Computed values

Calculations on a two-dimensional (2D) nanosheet of cadmium(II) bromide (CdBr2) with GGA-PBEsol yield a calculated band gap of 3.32 eV.
Calculations on ZrSi2-type titanium digermanide with GGA-PBE yield a formation energy of -0.41 eV per atom.
With revPBE+D3(BJ), we obtain for cubic RbPbBr3 (Pm-3m) a formation energy of -1.48 eV per atom.
With r²SCAN, we obtain for lanthanum trifluoride (LaF3) (Pm-3m) a volume of 25.4 Å³ per atom. Measurements on LaF3 (P-3c1) find a volume of 13.74 Å³/atom (diffraction).
Calculations on HfZrSc2O7 (Cmc21) with DFT-LDA yield an electron effective mass of 2.42 electron masses.
With rev-vdW-DF2, we obtain for SnGeSTe (R3m) (-3.6% biaxial strain in the (0001) plane, other dimensions held) an energy relative to the unstrained cell of 25.29 meV/atom and a mean in-plane stress, positive in tension of -4.426 GPa.
With DFT-LDA, we obtain for AlIn5N6 (P-4m2) (+2.25% biaxial strain in the (001) plane, other dimensions held) an energy relative to the unstrained cell of 13.66 meV/atom and a mean in-plane stress, positive in tension of 6.456 GPa.
Calculations on HfSi7C8 (Pm) with r²SCAN yield a formation energy of -0.26 eV per atom.
Calculations on Ag2Mg (Immm) (-2.25% uniaxial strain along [001]) with EAM (force field) (remark: doubtful: it relaxed to a cell whose proportions differ from the given one's by over 8%; without LO-TO splitting) yield a highest zone-center phonon of 274 cm⁻¹.
With PBE+U, we obtain for Gd6Rh12PdHg4 (Im-3m) a formation energy of -0.41 eV per atom.
Calculations on HgSrBaAs2 (P3m1) (+4.5% uniaxial strain along [1-100]) with GGA-PBEsol yield an energy relative to the unstrained cell of 7.666 meV/atom and a uniaxial stress, positive in tension of 1.837 GPa.
Calculations on W2NbTaSe8 (Pm) with r²SCAN yield a density of 8.366 g/cm³, a mean distance to the nearest neighbour of 2.519 Å, a lattice constant a of 5.762 Å, a lattice constant b of 3.400 Å, a lattice constant c of 12.90 Å and a β of the conventional cell of 90.04 °.
Calculations on V4BiLiO12 (P-1) (at 7.5 GPa) with GGA-PBEsol (remark: doubtful) yield an electron effective mass of 1.87 electron masses.
Calculations on Na3NbO8 (I-42m) with r²SCAN yield a calculated smallest direct gap of 3.265 eV.
Calculations on HfZrS4 (P-6m2) with PBE+D3(BJ) yield a calculated band gap of 0.00 eV.
Calculations on c-hafnia with rSCAN yield an electron effective mass of 0.86 electron masses.